Calculated properties

Ba2 O6 Sn1 Ti1 (Fm-3m, #225), ε_biax = +2% in the (001) plane, all other strains zero; PBE0; calculated minimum vertical band gap 4.537 eV
Mg2 S3 Se1 Zn2 (P3m1, #156); PBE; calculated minimum vertical band gap 1.882 eV
C5 Si3 (P-43m, #215); WC; calculated minimum vertical band gap 1.307 eV
S1 Se2 (C2, #5), ε_biax = -3% in the (001) plane, all other strains zero; r²SCAN+rVV10; calculated minimum vertical band gap 1.515 eV
Al1 B1 N2 (P3m1, #156), P = 8 GPa; HSE06@PBE; calculated minimum vertical band gap 6.806 eV
La1 O3 Y1 (P-3m1, #164); HSEsol; calculated minimum vertical band gap 5.417 eV
Al2 Se3 (C2/m, #12); HSE06@PBE; calculated minimum vertical band gap 1.637 eV; vs measured: Al2 Se3 (wurtzite, P63mc): band gap 3.1 eV (298 K)
Al2 As3 Ga2 Sb1 (Fmm2, #42), P = 4 GPa; HSE06@PBE; calculated minimum vertical band gap 1.542 eV
Nb2 O5 (P2/m, #10); TPSS; calculated minimum vertical band gap 2.647 eV; vs measured: Nb2 O5 (orthorhombic T-phase, Pbam): band gap 3.42 eV (powder, UV-vis spectroscopy)
Tl2RbBiI6 (Fm-3m), on the lattice of Cs2RbBiI6; PBEsol; calculated minimum vertical band gap 2.450 eV
BiSbTe3, sheet, -0.5% biaxial strain in its plane; PBEsol+D3(BJ); calculated minimum vertical band gap 1.017 eV
O9 Te1 W2 (Cmmm, #65), P = 5 GPa; HSE06@PBE; calculated minimum vertical band gap 3.105 eV